When Pt3Pd3Si2Ge (space group #6) is calculated with DFT-PBEsol, the atomic volume is 14.4 Å3/atom.

We ran DFT-r2SCAN on Zr6CoAlSb (space group P-62m) and found that its near-Fermi-level density of states (DOS, window half-width ≈ 0.4 eV) is 0.832 states/eV per atom.

We ran DFT-r2SCAN on SnZr2SiO8 (space group #119) and found that its calculated bandgap energy is 3.97 eV.

We ran SCAN on NiCoFe2B2 (space group #8) and found that its magnetization M is 1.08 μ_B/atom.

When an atomically thin sheet of Bi5SbTe9 is calculated with DFT-r2SCAN, the CBM depth below vacuum is 4.36 eV.

We ran DFT (LDA) on Mn2LaGe2 (space group #139) and found that its near-Fermi-level density of states (DOS, window half-width ≈ 0.2 eV) is 0.669 states/eV per atom, its DOS spin polarization near E_F is -14.71 % and its maximum atom-resolved spin moment is 1.849 μ_B. In experiments on it, the ordered moment is 3.13 μB (ThCr2Si2-type tetragonal, for Mn, 28 K, powder neutron diffraction).

We ran DFT-PBE on a neutral O monovacancy (V_O) (site 2 of 3) in BST50 (BaSrTi2O6) (space group #44) (simulation box of 30 atoms) (remark: doubtful: the moment doesn't fit the electron count, so bands are partly filled on this k-mesh) and found that its total spin moment per cell is 1.39 μ_B and its maximum atom-resolved spin moment is 0.229 μ_B.

When a substitutional Ti impurity at the Zr site (Ti_Zr) in Nb3ZrC4 (space group #166) (site fraction 1/4) is calculated with DFT-r2SCAN, the energy of substitution is 0.19 eV.

We ran DFT-PBEsol on a substitutional Pb impurity at the Ga site (Pb_Ga) in Ga2Ta3 (space group #127) (site fraction 1/12) and found that its near-Fermi-level density of states (DOS, window half-width ≈ 0.4 eV) is 0.365 states/eV per atom.

When Ga substituting for Pt in Na2PtO3 (space group Fddd) (1 in 4) is calculated with PBEsol0, the calculated largest energy gap near the Fermi level is 2.571 eV, the calculated electronic gap between occupied and empty levels is 0.735 eV and the maximum atom-resolved spin moment is 0.265 μ_B.

When Cd4La (space group #69) is calculated with r2SCAN+D3(BJ), the calculated bandgap energy is 0.00 eV.

When WMo3Se2Te6 (space group #25) is calculated with rev-vdW-DF2, the volumetric mass density is 7.970 g cm⁻³, the average nearest-neighbor distance is 2.668 Å, the a is 3.478 Å, the b lattice parameter is 13.89 Å, the cell parameter along the c axis is 6.019 Å and the mean separation ⟨d⟩ between molybdenum and its 6 closest neighbors is 2.673 Å.